Crystal & Space group & Theory & Result & measured \\
\hline
MnBiVO5 & P-1 & DSH & theoretical largest energy gap near the Fermi level 4.816 eV; theoretical energy gap between occupied and unoccupied states 4.816 eV; maximum site-projected spin moment 4.666 Bohr magnetons & band gap 1.8 eV (powder, diffuse reflectance) \\
MnLi2TeO6 & C2, no. 5 & PBEsol+DMFT & maximum dynamically screened moment of a d shell in the paramagnetic state 2.946 Bohr magnetons; maximum instantaneous local moment of a d shell 3.151 Bohr magnetons & - \\